PET-OMat-S (machine-learned potential) predicts that orthorhombic Co$_3$Cu$_2$Ni$_3$ (space group No. 25) ((100) biaxial strain, ε = -1%) has a volume of 11 Å3/atom. PBE gives Ga4Al3P7 (space group R3m) (+1% biaxial strain in the (0001) plane) a volume of 21 Å3/atom. PET-OMat-S (machine-learned potential) gives cubic NiS (space group No. 225) (uniaxially strained by +4.5% along [111]) a volume of 13 Å3/atom. As measured, unstrained NiS (R3m) has a volume of 14.02 Å³/atom (diffraction). CHGNet 0.3.0 (machine-learned potential) predicts that 4H-CSi (under an applied pressure of 15 GPa) has a volume of 10 Å3/atom. In the lab, CSi (R3m) at ambient pressure shows a volume of 10.33 Å³/atom (diffraction). PBE predicts that hexagonal N$_2$NbZr (space group No. 187) has a volume of 11 Å3/atom. PET-MAD-S 1.6 (machine-learned potential) gives SbAl5P3As3 (space group Cm) a volume of 22 Å3/atom. PBE gives trigonal CrMoN$_2$ (space group No. 164) ((0001) biaxial strain, ε = +1.5%) (remark: doubtful) a volume of 9 Å3/atom. PW91 predicts that cubic AuS (space group No. 216) has a volume of 23 Å3/atom. PBEsol+U gives tetragonal Eu$_2$STe (space group No. 123) a volume of 30 Å3/atom. EAM (force field) predicts that orthorhombic Ag$_2$Mg (space group No. 71) (uniaxially strained by -2.25% along [001]) (remark: doubtful: it relaxed to a cell whose proportions differ from the given one's by over 8%) has a volume of 19 Å3/atom. MACE-MPA-0 (machine-learned potential) predicts that tetragonal ErFeNiSi$_2$ (space group No. 119) has a volume of 15 Å3/atom. r2SCAN predicts that monoclinic HfSi$_6$W$_2$ (space group No. 12) has a volume of 14 Å3/atom. PBEsol gives tetragonal Al$_5$AsP$_4$ (space group No. 82) ((001) biaxial strain, ε = -2%) a volume of 21 Å3/atom. GFN1-xTB (tight binding) predicts that monoclinic GeNi$_4$Si$_3$ (space group No. 6) (remark: doubtful: it relaxed to a cell whose proportions differ from the given one's by over 8%) has a volume of 14 Å3/atom. PBEsol gives CoCuTe4 (space group P21/c) (+1.5% biaxial strain in the (001) plane) a volume of 22 Å3/atom. LDA gives SnSiO4 (space group P21/c) (+2% uniaxial strain along [100]) a volume of 10 Å3/atom. RPBE gives tetragonal CFeO$_2$Sr (space group No. 123) (uniaxially strained by +0.75% along [001]) a volume of 12 Å3/atom. PET-OMat-S (machine-learned potential) predicts that rhombohedral S$_8$Sn$_3$Zr (space group No. 166) (uniaxially strained by -2% along [0001]) has a volume of 24 Å3/atom. r2SCAN gives rhombohedral Al$_2$AsP (space group No. 160) ((0001) biaxial strain, ε = -1.2%) a volume of 21 Å3/atom. LDA predicts that orthorhombic O$_8$SiSn$_3$ (space group No. 65) (under an applied pressure of 15 GPa) has a volume of 10 Å3/atom. PET-OMAD-S (machine-learned potential) gives cubic CaCo$_2$Se$_4$ (space group No. 227) a volume of 21 Å3/atom. PBEsol gives trigonal CGePbSn (space group No. 156) a volume of 22 Å3/atom. MACE-MPA-0 (machine-learned potential) gives hexagonal S$_3$SrV (space group No. 194) a volume of 21 Å3/atom. EAM (force field) gives tetrataenite (FeNi) a volume of 11 Å3/atom. In the lab, FeNi (P4/mmm) shows a volume of 11.49 Å³/atom (diffraction).